Simulation summary

crystal; symmetry; system; theory; volume per atom [Å3/atom]; experimental value
Ga1 In6 Se1 Te6; R3m, #160; -1% isotropic strain within the (0001) plane; DFT-PBEsol; 27.7; -
Al1 N6 Sc5; P31m, #157; -; PET-OMAD-S (machine-learned potential); 12.6; -
tetragonal SrHfO3; I4/mcm; -; DFT-PBE; 14.0; -
O3 Pb1 V1; P4mm, #99; spin-unpolarized; DFT-PBEsol; 11.4; O3 Pb1 V1 (P4mm): volume = 13.53 Å³/atom (300 K, diffraction)
GeSi3O8; P3; at 6 GPa; r2SCAN+D3(BJ); 14.3; -
C2 Hf1 Si1; R3m, #160; under an applied pressure of 9 GPa; PET-OMat-S+D3(BJ) (machine-learned potential); 12.4; -
ordered Mo5Ge1.5Si1.5; Fmm2, #42; uniaxially strained by -2.4% along [100]; DFT-PBE; 14.7; -
Al1 B7 N8; Fmm2, #42; under an applied pressure of 1 GPa; GFN1-xTB (tight binding); 9.7; -
Ca1 O6 Pb1 Ru1 Zr1; F-43m, #216; -; DFT-PBE; 13.2; -
Cd1 Ni1 Te2; Cm, #8; -; PET-OMat-S (machine-learned potential); 28.8; -
Cu3 Rh1; Cmme, #67; under an applied pressure of 4 GPa; PET-OMat-S (machine-learned potential); 12.4; -
Ge2 Ni3 Pt1 Si2; Amm2, #38; -; DFT-PBE; 13.4; -
Hf2ZrTi3H6; Pm; +2.4% uniaxial strain along [001]; SevenNet-0 (machine-learned potential); 11.5; -
GeSb2S4; I-4m2; -; LAK; 24.3; -
HfNb2WN2; P4mm; -; PET-OMat-S (machine-learned potential); 13.6; -
Ge1 Pd1 Pt1 Si1; Pm, #6; -; DFT (r2SCAN); 15.6; -
Hf; Im-3m; -; optB88-vdW; 22.1; Hf (P63/mmc): volume = 22.38 Å³/atom (diffraction)
ZrO2; P42/nmc; +3.6% biaxial strain in the (001) plane; vdW-DF; 12.7; unstrained ZrO2 (P42/nmc): volume = 11.13 Å³/atom (diffraction)
Al9 Ta2 Ti1; Fmmm, #69; -; EAM (force field); 17.3; -
BST50; Amm2, #38; uniaxially strained by -3% along [001]; rigid-ion Morse (force field); 12.3; -
O6 Sn1 Sr2 Ti1; Fm-3m, #225; -; rigid-ion Morse (force field); 12.7; -
Hf1 O4 Sn1; P2/c, #13; -; DFT-PBEsol; 12.0; -
Ge1 I3 Tl1; P2_1/m, #11; -; DFT-PBEsol; 37.9; -
Nb1 W1; Cmmm, #65; under an applied pressure of 12 GPa; SCAN; 15.8; -